First-principles data

| formula | space group | experimental value | theory | formation energy from the elements [eV per atom] |
|---|---|---|---|---|
| wurtzite-stannite Ag2HgSe4Sn | - | - | r2SCAN+rVV10 | -0.26 |
| GaNO2Zn2 | Cmc21 | - | r²SCAN | -1.30 |
| LaY3Se4 | P63/mmc | - | r2SCAN+rVV10 | -2.09 |
| Sm2Te3 | Pnma | - | r²SCAN | -1.71 |
| Ga4HgSb4Te | R3m | - | r2SCAN+rVV10 | -0.19 |
| F4Li2V | Imma | - | r²SCAN | -3.11 |
| BaCeO3 | Pm-3m | BaCeO3 (perovskite, Pnma): formation enthalpy -1688.6 kJ/mol (powder, 298 K, solution calorimetry) | HSE06 | -3.16 |
| NRuV2 | P63/mmc | - | r²SCAN | -0.81 |
| ordered Ba0.75Sr0.25O | Pm-3m | - | r²SCAN | -2.78 |
| In2Li3 | R-3m | formation enthalpy -130.5 kJ/mol (298 K, solution calorimetry in liquid tin) | optB86b-vdW | -0.31 |
| ErBiCl6 | C2 | - | r2SCAN+rVV10 | -1.95 |
| Ag4Ge2Sr | Cmmm | - | r²SCAN | -0.22 |